Computed values

According to HISS, Al4Si (I4/m) has a calculated band gap of 0.00 eV.
According to DFT-r2SCAN, tetragonal IrIn6 (No. 123) has a volume of 24.1 Å³ per atom.
According to DFT-HSE06, trigonal CsK2Cl3 (No. 164) (in the CsK2Br3 lattice) has a calculated smallest direct gap of 5.817 eV.
At the DFT (LDA) level, cubic MgZrIrGa (No. 216) shows a formation energy of -0.62 eV per atom.
At the DFT-r2SCAN level, SrPtSi3 (Fmm2) shows a volume of 18.5 Å³ per atom.
According to DFT-HSE06, GeTiO4 (Cmmm) (on the lattice of GeSiO4) has a calculated smallest direct gap of 3.243 eV.
According to optB88-vdW, SrPbTi2O6 (Pmm2) (remark: doubtful: it includes the strain energy of another functional's geometry) has a formation energy of -3.14 eV per atom.
According to MACE-MPA-0 (machine-learned potential), trigonal MoGeAs (No. 153) has a bulk modulus of 146 GPa.
Measurements on Bi3O4Br (Pnna) find a volume of 19.23 Å³/atom (diffraction). At the DFT-r2SCAN level, tetragonal Bi3O4Br (No. 123) shows a volume of 18.2 Å³ per atom.
At the DFT-r2SCAN level, monoclinic Y2BiSbS6 (No. 6) (remark: doubtful) shows a static dielectric constant of 28.4.
At the DFT (LDA) level, Ta8Al (I4/mmm) (-1% biaxial strain in the (001) plane) shows a density of states within about 0.2 eV of the Fermi level of 1.051 states/eV per atom.
According to r²SCAN+D4, CuHg2AlS4 (I-4) has a volume of 21.6 Å³ per atom.